First-principles data

We ran DFT-PBEsol on fluorite-type PtGa$_{2}$ in Fm$\bar{3}$m, No. 225 and found that its total EPC strength λ is 0.659 and its electron mean free path at room temperature is 7.750 nm.
When L12 Ni$_{3}$Ge is calculated with DFT-PBEsol (remark: doubtful), the total EPC strength λ is 0.102 and the electron mean free path at room temperature is 12.20 nm.
We ran DFT-PBEsol on α-Al (under uniaxial strain of +1% in the [110] direction, other dimensions fixed) and found that its total EPC strength λ is 0.422 and its electron mean free path at room temperature is 22.16 nm. As measured, unstrained Al (Fm-3m) has an electron–phonon coupling constant of 0.38 (by McMillan's formula, inverted McMillan formula from Tc and the Debye temperature).
We ran DFT-PBEsol on Rb in Im-3m and found that its total EPC strength λ is 0.167 and its electron mean free path at room temperature is 18.74 nm.
When fcc K is calculated with DFT-r2SCAN, the total EPC strength λ is 0.092 and the electron mean free path at room temperature is 71.37 nm. In the lab, K (Im-3m) shows an electron–phonon coupling constant of 0.11 (point-contact (transport-like) lambda, free-electron model, point-contact spectroscopy).
When AuGa2 in Fm-3m is calculated with DFT-r2SCAN, the total EPC strength λ is 0.568 and the electron mean free path at room temperature is 11.04 nm. In the lab, it shows an electron–phonon coupling constant of 0.442 (fluorite, single crystal, by McMillan's formula, from measured Tc, assuming mu* = 0.1).
When YAl$_{2}$ in Fd$\bar{3}$m, No. 227 is calculated with DFT-r2SCAN (remark: doubtful), the total EPC strength λ is 0.364 and the electron mean free path at room temperature is 7.700 nm.
We ran DFT-PBEsol on NaCl-type ScSe (remark: doubtful) and found that its total EPC strength λ is 1.097 and its electron mean free path at room temperature is 2.033 nm.